First-principles data

When CaPtRh2O6 [C2/m] is calculated with r²SCAN, the calculated energy band gap is 1.68 eV. When laurionite-type barium hydroxide iodide is calculated with G0W0 with spin-orbit coupling, the calculated energy band gap is 6.17 eV. We ran HSE06 on CsAuSe2 [C2/c, #15] and found that its calculated energy band gap is 1.61 eV. When Zr5Ti9S28 [P2/m, #10] is calculated with HSE06, the calculated energy band gap is 0.97 eV. We ran HSE06 on cubic perovskite TlCaF3 and found that its calculated energy band gap is 5.79 eV. We ran HSE06 on Rb2KBiBr6 [Fm-3m, #225] and found that its calculated energy band gap is 4.29 eV. When PbSiO4 [I4_1/amd, #141] is calculated with HSE06, the calculated energy band gap is 2.10 eV. We ran r²SCAN on KTlSe [Pnma] and found that its calculated energy band gap is 0.72 eV. When LaOsSi [P2_13, #198] is calculated with r²SCAN, the calculated energy band gap is 0.00 eV. We ran r²SCAN on Zr3Mo3BP2 [P-62m, #189] and found that its calculated energy band gap is 0.00 eV. We ran HSE06 on BaCuScTe3 [Cmcm, #63] and found that its calculated energy band gap is 0.86 eV. We ran HSE06 on Rb2CaSiO4 [I-4, #82] and found that its calculated energy band gap is 5.11 eV. When lead sulphide (PbS) [C2/m, #12] is calculated with G0W0 with spin-orbit coupling, the calculated energy band gap is 1.02 eV. In experiments on PbS (Fm-3m), the band gap is 0.41 eV (powder, diffuse reflectance). We ran DD-RSH-CAM with spin-orbit coupling on Na5Br4Cl [R-3m, #166] and found that its calculated energy band gap is 7.32 eV. We ran r²SCAN on Rb3ZrF7 [P4/mbm, #127] and found that its calculated energy band gap is 5.57 eV. When CsHgSb [P2_13, #198] is calculated with PBEsol, the calculated energy band gap is 0.34 eV. We ran HSE06 on NaSn(SO4)F [P-1] and found that its calculated energy band gap is 4.67 eV. We ran r2SCAN+rVV10 on PdTe3Se2 [P-3m1, #164] and found that its calculated energy band gap is 0.00 eV. We ran DD-r2SCANH with spin-orbit coupling on Na2CdGeS4 [I-4, #82] and found that its calculated energy band gap is 4.30 eV. We ran HSE06 on Zn2ZrO4 [R-3m, #166] and found that its calculated energy band gap is 4.16 eV. When Na4BaTe2 [P21/m] is calculated with r2SCAN+rVV10, the calculated energy band gap is 0.00 eV. We ran HSE06 on MnAs2 [I2_12_12_1, #24] and found that its calculated energy band gap is 1.09 eV. When cadmium(II) telluride (CdTe) is calculated with HSE06, the calculated energy band gap is 1.57 eV. Measurements on it find a band gap of 1.45 eV (bulk). When Cu2CoRhO4 [C2/m, #12] is calculated with PBEsol, the calculated energy band gap is 0.43 eV.